DFT results

Measurements on CuAlO2 (R-3m) find a highest zone-centre phonon of 767.2 cm⁻¹ (rhombohedral delafossite, Raman spectroscopy). When 3R-CuAlO<sub>2</sub> is calculated with GGA-PBE (remark: without LO-TO splitting), the highest zone-center phonon frequency is 731 cm⁻¹. Measurements on CaZn2 (Imma) find a = 4.591, b = 7.337, c = 7.667 Å (on the paper's own axes). We ran GGA-PBEsol on CaZn<sub>2</sub> (Imma) (under 2 GPa pressure) and found that its lattice constant a is 4.463 Å, its lattice constant b is 7.150 Å, its lattice constant c is 7.295 Å, its density is 4.875 g/cm³, its mean distance to the nearest neighbour is 2.718 Å and its shortest distance from Ca to its first shell of neighbours is 3.044 Å. Experiment gives LiFePO4 (Pnma) a volume of 10.41 Å³/atom (293 K, diffraction). We ran PET-OMat-S (machine-learned potential) on LiFePO4 (Pnma) and found that its volume is 10.8 Å³ per atom. When Nb<sub>3</sub>W<sub>2</sub>Mo (P3m1) (under uniaxial strain of +1.6% in the [11-20] direction, other dimensions fixed) is calculated with LAK, the density of states within about 0.2 eV of the Fermi level is 0.732 states/eV per atom. We ran PBE+D3 on AuGaTe2 (R-3m) and found that its calculated band gap is 0.00 eV. When Ni5Ge3 (C2/c) (at 20 GPa) is calculated with GGA-PBEsol, the longest distance from Ge to its first shell of neighbours is 2.626 Å and the change in volume is -8.482 %. We ran EAM (force field) on TaAu<sub>7</sub> (Im-3m) (remark: doubtful: the cell is unstable against strain in DFT) and found that its shear modulus (Hill average) is 17.79 GPa, its Young's modulus (Hill average) is 51.40 GPa, its elastic constant C11 is 155.6 GPa, its elastic constant C12 is 154.2 GPa and its elastic constant C44 is 56.10 GPa. When ordered Sn<sub>0.5</sub>Ge<sub>0.5</sub>Se (Pmn2<sub>1</sub>) is calculated with rev-vdW-DF2, the formation energy is -0.36 eV per atom. We ran rev-vdW-DF2 on WSnS2Se2 (P3m1) and found that its formation energy is -0.34 eV per atom. We ran GGA-PBE on a sheet of BN and found that its lowest optical phonon at the zone centre (negative if imaginary) is 804.1 cm⁻¹. When Hg4SSeTe2 (P3m1) is calculated with DFT-LDA (remark: doubtful: it includes the strain energy of another functional's geometry), the formation energy is -0.16 eV per atom. When an isolated sheet of CoCl<sub>2</sub> is calculated with r2SCAN meta-GGA, the electron affinity is 5.42 eV.